Computed values

Hf3Sb2 (space group R-3m) by PBEsol → formation energy -0.37 eV atom⁻¹
C5N4 (space group R3c, rhombohedral) by BEEF-vdW → calculated energy gap 6.12 eV
Nb3ZrSi2Sn2 (space group P-6m2, hexagonal) by r2SCAN → cell volume per atom 19.8 Å³/atom
Ni7Cd (space group Fm-3m, cubic), on the lattice of Ni7Zn by PBEsol → elastic stiffness coefficient c44 161.3 GPa, max. atomic spin moment m_s 0.465 Bohr magnetons, ν_VRH 0.329, longitudinal wave velocity of the polycrystalline aggregate 6.422 km/s, transverse acoustic velocity v_T in polycrystalline form 3.246 km/s, Debye temperature (elastic) 493.2 K
K2SrPbGe2O7 (space group P3, trigonal) by r2SCAN → median photon energy hν for optical transitions 8.773 eV
V3Mn4Ga (space group Pmmm, orthorhombic) by r2SCAN (remark: doubtful) → N(E) within ~0.2 eV of E_F 0.444 states/eV per atom, spin polarisation near the Fermi level 24.96 %, max. atomic spin moment m_s 3.050 Bohr magnetons, local orbital moment on the most magnetic species 0.010 Bohr magnetons
Cs6BiSbS6 (space group R3m, rhombohedral) by LDA → average electron effective mass 0.59 mₑ
Mo2VReS8 (space group Imm2, orthorhombic) by PET-OMat-S+D3(BJ) (machine-learned potential) → arithmetic mean of the Voigt and Reuss shear moduli 37.92 GPa, Hill Young's modulus E_H 92.81 GPa, ν_VRH 0.224
Fe5Tl (space group P4/mmm, tetragonal) by BLYP → N(E) within ~0.2 eV of E_F 0.968 states/eV per atom, spin polarisation near the Fermi level -30.78 %, max. atomic spin moment m_s 2.525 Bohr magnetons
ZnSnAs2 (space group Cm, monoclinic) by r2SCAN → cell volume per atom 25.3 Å³/atom; vs measured: ZnSnAs2 (I-42d): volume 25.04 Å³/atom (diffraction)
Ba2Cu2Cd2Te5 (space group P1, triclinic) by r2SCAN → cell volume per atom 31.9 Å³/atom
RbCrS2O8 (space group P-3, trigonal) by PBEsol (remark: doubtful) → orientationally averaged effective hole mass (harmonic average) 8.809 mₑ
Sc4BAs2 (space group I4/mmm, tetragonal) by r2SCAN → N(E) within ~0.2 eV of E_F 0.598 states/eV per atom
YHCl2 (space group P63/mmc, hexagonal), +1% uniaxial strain along [1-100], other dimensions held by r2SCAN+D3(BJ) → calculated energy gap 4.65 eV
ordered Zr0.75Ti0.25Se2 (space group Cmmm, orthorhombic), +3% uniaxial strain along [010], other dimensions held by sX-LDA → calculated direct gap E_g,dir 0.349 eV
Ti4CoAl3 (space group Cm, monoclinic) by PET-OMat-S (machine-learned potential) (remark: without LO-TO splitting) → highest optical phonon frequency at Γ 369 cm^-1
Cd2GeSe4 (space group I-4, tetragonal) by MS1 (remark: doubtful: it includes the strain energy of another functional's geometry) → energy relative to the Aem2 phase -67.96 meV/atom
Nb4MoSi3C8 (space group P3m1, trigonal), +1.6% biaxial strain in the (0001) plane, other dimensions held by r2SCAN (remark: doubtful: the average over energy may be far from the value at the Fermi level itself, and can even change the other way) → N(E) within ~0.4 eV of E_F 0.444 states/eV per atom
CoCu6Al7 (space group P2/m, monoclinic) by r2SCAN → mass density 5.908 g/cm³, average nearest-neighbor distance 2.512 Å, lattice parameter a 6.566 Å, cell parameter along the b axis 2.897 Å, c 9.410 Å, ∠(a, c) of the conventional cell 98.89 deg
CsKInBi (space group R3m, rhombohedral), at 0.5 GPa by PBEsol → cell volume per atom 40.8 Å³/atom
AlW4Mo5 (space group P4/mmm, tetragonal) by r2SCAN → N(E) within ~0.2 eV of E_F 0.687 states/eV per atom
Sc5SiSe4S (space group C2/m, monoclinic), -3% biaxial strain in the (001) plane by PBEsol → cell volume per atom 19.9 Å³/atom
MgIn2SnN4 (space group I-42m, tetragonal) by BLYP → calculated direct gap E_g,dir 0.194 eV
Cu3FeSe2S2 (space group Cmm2) by WC (remark: doubtful: it includes the strain energy of another functional's geometry) → formation energy -0.25 eV atom⁻¹
CTe2 (space group Ibam, orthorhombic), started as C2/c by MS-PBEl (remark: doubtful: it includes the strain energy of another functional's geometry) → energy relative to the Ibam phase -0.510 meV/atom
AgTi7 (space group Fm-3m) by r2SCAN → formation energy 0.12 eV atom⁻¹
In3PbBi (space group P21/m, monoclinic) by HSE06 → formation energy 0.01 eV atom⁻¹
FrAg3S2 (space group P-3m1, trigonal) by r2SCAN → cell volume per atom 32.3 Å³/atom
BeIn2SiN4 (space group I-42m, tetragonal) by PBEsol → ε(0) 12.5
CaAg2S2 (space group P-3m1), at 5 GPa by r2SCAN → calculated direct gap E_g,dir 1.358 eV
Ba3CaTi4O10 (space group I4/mmm), on the lattice of Ba3EuTi4O10 by MACE-MPA-0 (machine-learned potential) → bulk modulus K 111 GPa
Cu2Ag (space group C2/m) by PET-OMat-S (machine-learned potential) → arithmetic mean of the Voigt and Reuss shear moduli 34.26 GPa, Hill Young's modulus E_H 93.77 GPa, energy relative to the P63/mmc phase -106.9 meV/atom, ν_VRH 0.368, longitudinal wave velocity of the polycrystalline aggregate 4.179 km/s, transverse acoustic velocity v_T in polycrystalline form 1.908 km/s